Calculated properties

| formula | symmetry | measured | method | remark | cell volume per atom [Å³/atom] |
|---|---|---|---|---|---|
| Cr3S4 | No. 12 | volume 15.71 Å³/atom (diffraction) | PBEsol | not the ground state | 14.8 |
| HfTi2Fe | No. 123 | - | PET-OMat-S (machine-learned potential) | - | 16.2 |
| Sr3P4 | No. 43 | volume 25.90 Å³/atom (diffraction) | MACE-MPA-0 (machine-learned potential) | - | 26.1 |
| Bi2S3 | No. 166 | Bi2S3 (Pnma): volume 25.36 Å³/atom (diffraction) | rev-vdW-DF2 | - | 26.1 |